Within rev-vdW-DF2, Ba(IO<sub>3</sub>)<sub>2</sub>·H<sub>2</sub>O in C2/c, No. 15 is found to have a unit cell dimension a of 13.188 Å, a b lattice parameter of 7.947 Å, a lattice parameter c of 9.050 Å and a lattice parameter β of 131.57 deg. Experimentally, Ba(IO3)2·H2O (C2/c) has b = 7.981 Å (single crystal, 295 K, single-crystal X-ray diffraction, on the paper's own axes).

Within HSE06+D3, TbB<sub>2</sub> in P6/mmm, No. 191 is found to have a formation energy per atom of -0.68 eV per atom.

helvite (Be<sub>3</sub>Mn<sub>4</sub>Si<sub>3</sub>O<sub>12</sub>S) was studied in AM05, where its unit cell dimension a equals 8.244 Å. Experiment gives it a = 8.291 Å (helvite).

CaO was studied in DFT (PBE), where its static dielectric constant equals 16.8. In experiments on it, the static permittivity is 12 (NaCl type).

Within MS2, SbAs in R3m, No. 160 is found to have a unit cell dimension a of 4.053 Å and a lattice parameter c of 10.566 Å. Experiment gives SbAs (R3m) a = 4.066, c = 10.889 Å (single crystal, 295 K, single-crystal X-ray diffraction).

Within DFT-LDA, ZnAl2O4 spinel in Fd-3m is found to have a C<sub>33</sub> of 314 GPa, a C<sub>44</sub> of 147 GPa and a C<sub>66</sub> of 147 GPa. When it is measured, the C44 is 139 GPa (spinel, single crystal, 298 K, Brillouin scattering).

Within r2SCANh, tetragonal BaC<sub>2</sub> is found to have a formation energy per atom of -0.10 eV per atom. In the lab, it shows a formation enthalpy of -17.7 kcal/mol (298 K).

Within vdW-DF3-opt2, Ba2NiWO6 in Fm-3m is found to have a formation energy per atom of -2.54 eV per atom.

monoclinic ZnWO<sub>4</sub> was studied in PET-OMat, harmonic, on a structure that the potential relaxed and DFT didn't (remark: without LO-TO splitting), where its highest-frequency Γ mode without LO–TO splitting equals 840 cm-1. In experiments on ZnWO4 (P2/c), the highest zone-centre phonon is 906.9 cm⁻¹ (Raman scattering).

Cs<sub>2</sub>Hg<sub>3</sub>I<sub>8</sub> in Cm, No. 8 was studied in HSE06 hybrid DFT (remark: it relaxed far from the starting structure), where its volume equals 51.8 Å^3/atom. When Cs2Hg3I8 (Cm) is measured, the volume is 45.23 Å³/atom (294 K, diffraction).

cubic Li<sub>2</sub>S was studied in r2SCAN meta-GGA, where its cohesive energy per atom equals 3.54 eV per atom. As measured, it has a cohesive energy of 247.9 kcal/mol (experimental atomization energy per formula unit).

ErPdBi in F-43m, No. 216 was studied in vdW-DF3-opt2, where its formation energy per atom equals -0.94 eV per atom.

Be in P6<sub>3</sub>/mmc, No. 194 was studied in B3LYP, where its unit cell dimension a equals 2.265 Å and its lattice parameter c equals 3.533 Å. In experiments on it, a = 2.286, c = 3.584 Å (hex).

gadolinium orthoferrite perovskite was studied in revPBE+D3, where its volume equals 11.5 Å^3/atom. Experiment gives GdFeO3 (Pnma) a volume of 11.50 Å³/atom (diffraction).

Within B3LYP, K3Ta2AsSe11 in Cc (remark: it relaxed far from the starting structure) is found to have a formation energy per atom of -0.85 eV per atom.

FeAl2O4 in Fd-3m was studied in DFT (PBE), where its volume equals 9.9 Å^3/atom. When it is measured, the volume is 9.69 Å³/atom (diffraction).

Within HSE06, corrected for spin-orbit coupling, defect chalcopyrite HgGa<sub>2</sub>S<sub>4</sub> in I-4, No. 82 is found to have a theoretical smallest direct gap of 2.63 eV. Experimentally, HgGa2S4 (I-4) has a smallest direct gap of 2.84 eV.

Within DFT (PBEsol), HfB2O5 in P21/c is found to have a C<sub>33</sub> of 444 GPa, a C<sub>44</sub> of 151 GPa and a C<sub>66</sub> of 132 GPa.

zircon-type LuPO<sub>4</sub> was studied in revPBE+D3, where its bulk elastic modulus equals 151 GPa. As measured, it has a bulk modulus of 169.3 GPa (Hill average of elastic constants measured by Brillouin scattering).

Hf<sub>5</sub>Sn<sub>3</sub> in P6<sub>3</sub>/mcm, No. 193 was studied in AM05, where its formation energy per atom equals -0.46 eV per atom.

chalcopyrite AgAlSe<sub>2</sub> in I-42d, No. 122 was studied in HSE06 hybrid DFT, where its volume equals 24.8 Å^3/atom. In experiments on it, the volume is 23.83 Å³/atom (diffraction).

L12 TaRh<sub>3</sub> in Pm-3m, No. 221 was studied in HSE06, corrected for spin-orbit coupling, where its formation energy per atom equals -0.81 eV per atom.

Within optB86b-vdW, Rh<sub>2</sub>VSn in I4/mmm, No. 139 is found to have a unit cell dimension a of 4.047 Å and a lattice parameter c of 7.361 Å. As measured, it has a = 4.062, c = 7.291 Å (tetragonally distorted Heusler).

Li3N in P6/mmm was studied in LAK, where its unit cell dimension a equals 3.607 Å and its lattice parameter c equals 3.854 Å. In experiments on Li3N (P6/mmm), a = 3.648, c = 3.875 Å (293 K, powder X-ray diffraction).

galena (PbS) was studied in PET-OMat (a learned potential that was trained on PBE), at its own relaxed structure and not DFT's, where its volume equals 27.0 Å^3/atom. As measured, it has a volume of 26.06 Å³/atom (250 K, diffraction).

BiTeI in P3m1 was studied in r2SCAN-L, where its theoretical smallest direct gap equals 1.59 eV. In the lab, BiTeI (P-3m1) shows a band gap of 0.38 eV.

Rb<sub>2</sub>AgVS<sub>4</sub> in Fddd, No. 70 was studied in revPBE+D3, where its formation energy per atom equals -0.92 eV per atom.

Within rev-vdW-DF2, Ni2In-type MnPtGa is found to have a volume of 14.8 Å^3/atom. Experimentally, MnPtGa (P63/mmc) has a volume of 15.08 Å³/atom (diffraction).

Ba3Ta2Se9 in P21/c was studied in DFT (PBE), where its volume equals 29.8 Å^3/atom. Experimentally, it has a volume of 28.37 Å³/atom (273 K, diffraction).

Within DFT (PBE), ilmenite FeTiO3 in R-3 is found to have a unit cell dimension a of 5.080 Å and a lattice parameter c of 14.081 Å. As measured, it has a = 5.088, c = 14.18 Å (ilmenite, 298 K, neutron diffraction).

Os<sub>2</sub>Si<sub>3</sub> in Pbcn, No. 60 was studied in vdW-DF3-opt2, where its theoretical smallest direct gap equals 0.82 eV. When Os2Si3 (Pbcn) is measured, the band gap is 2.3 eV (direct, approximate).

Tl<sub>2</sub>Cu<sub>2</sub>SnS<sub>4</sub> in Ibam, No. 72 was studied in B3LYP, where its theoretical smallest direct gap equals 2.16 eV.